Calculated properties

compound	space group	case	experimental value	theory	volume [Å3/atom]
CdHgSSe	P3m1	-1.6% biaxial strain in the (0001) plane	-	MACE-MPA-0 (machine-learned potential)	28.1
C2As2F12N2Te4	P2_1/c, monoclinic	-	-	r2SCAN+D3(BJ)	18.4
C20H14S2	P2_1/c, monoclinic	-	volume 10.11 Å³/atom (93 K, diffraction)	r2SCAN+D3(BJ)	9.8
C14H4F6N4	P-1	-	volume 11.05 Å³/atom (100 K, diffraction)	PBEsol+D3	10.4
ordered CaSb1.5As0.5P	P1, triclinic	-	-	PET-OMat-S (machine-learned potential)	27.0
AuAg2SnBi	P3m1	-	-	r²SCAN	24.3
HfPd2	I4/mmm, tetragonal	-	-	PBEsol	16.4
LaAg2SbO2Se2	P4mm, tetragonal	-	-	LAK	20.4